First-principles data

Compound, Space group, Theory, Theoretical energy band gap [eV], experimental value
chalcopyrite-type ZnSiP2, -, DFT (r2SCAN), 1.6, "band gap 2.1 eV (chalcopyrite, earlier experiments on single crystals)"
Ag40Sb7BS32, Cm, r2SCANh, 1.6, -
GaAu7Ba4F32, No. 1, hybrid DFT (HSE06), 4.6, -
Rh2CdSi, P4/mmm, DFT (r2SCAN), 0.0, -